Simulation summary

We ran SOGGA on monoclinic Ba₂O₈I₃Br (space group C2) (remark: doubtful: it includes the strain energy of another functional's geometry) and found that its enthalpy of formation is -1.07 eV/atom. When Y2NiPtC (space group P4/mmm) is calculated with r2SCAN+rVV10, the computed energy band gap is 0.00 eV. When tetragonal Ga₂Se₃ (space group I4₁md) is calculated with DFT-LDA, the enthalpy of formation is -0.52 eV/atom. As measured, Ga2Se3 (cubic, F-43m) has a formation enthalpy of -408.8 kJ/mol (298 K). When monoclinic Al₃Zn₅P₄ (space group Cm) is calculated with PET-MAD-S 1.6 (machine-learned potential) (remark: doubtful: it relaxed to a cell whose proportions differ from the given one's by over 8%), the volume is 16.5 Å^3/atom. We ran r2SCAN meta-GGA on NiAs-type AuSn (+1% [112̄0] uniaxial strain, lateral dimensions fixed) and found that its density of states N(E) averaged over approximately EF ± 0.2 eV is 0.313 states/eV per atom, its mean magnitude of the group velocity on the Fermi surface is 11.83 10⁵ m/s, its polarization-averaged intraband plasma energy is 7.428 eV, its bulk resistivity × MFP, directional mean is 11.08 10⁻¹⁶ Ω m², its strain energy is 0.704 meV/atom and its axial stress under uniaxial loading (tensile positive) is 1.014 GPa. When trigonal Mo₃TiV₂C₆ (space group P3m1) is calculated with PET-OMAD-S (machine-learned potential), the lowest zone-center optical phonon frequency (negative if imaginary) is 49.06 cm^-1. We ran evGW0@r2SCAN on tetragonal Al₂SnSe (space group I4̄2d) ((110)-plane biaxial strain: +2%) and found that its computed energy band gap is 1.52 eV. We ran r2SCAN+SOC on BaMg (space group Fd-3m) and found that its density of states N(E) averaged over approximately EF ± 0.2 eV is 0.220 states/eV per atom. When monoclinic CsRb₃Au₂Bi₂ (space group Pm) is calculated with DFT (PBEsol) (remark: doubtful), the static dielectric constant κ is 14.5. We ran DFT (PBEsol) on trigonal BaCu₂Te₂ (space group P3̄m1) (remark: doubtful: the cell is unstable against strain in DFT) and found that its elastic stiffness c11 is 95.24 GPa, its elastic stiffness c12 is 36.17 GPa, its elastic stiffness c13 is 33.32 GPa, its elastic stiffness c33 is 92.53 GPa and its elastic stiffness c44 is -29.11 GPa. When trigonal Sr₂CN₂F₂ (space group P3̄m1) is calculated with r2SCAN+D3(BJ) (remark: without LO-TO splitting), the top zone-centre optical mode is 2126 cm^-1. When tetragonal Fr₂PbCl₄ (space group I4/mmm) is calculated with DFT (PBEsol), the volume is 39.1 Å^3/atom. We ran r2SCAN+D3(BJ) on SiSbSe3 (space group R-3) and found that its elastic stiffness c13 is 11.32 GPa, its elastic stiffness c33 is 28.98 GPa, its elastic stiffness c44 is 8.66 GPa and its Poisson's ratio (Voigt–Reuss–Hill average) is 0.280. We ran r2SCAN+SOC on Au3Ga2B (space group Pmm2) (remark: doubtful: it includes the strain energy of another functional's geometry) and found that its enthalpy of formation is 0.23 eV/atom. When trigonal B₃GaN₄ (space group P3m1) is calculated with HSE06 hybrid DFT, the computed direct band gap is 4.626 eV. When stannite Cu₂CdSnTe₄ (uniaxial strain ∥ [001]: +1.6%) is calculated with MACE-MPA-0 (machine-learned potential) (remark: without LO-TO splitting), the top zone-centre optical mode is 172 cm^-1. In the lab, unstrained Cu2CdSnTe4 (I-42m) shows a highest zone-centre phonon of 196 cm⁻¹ (powder, Raman).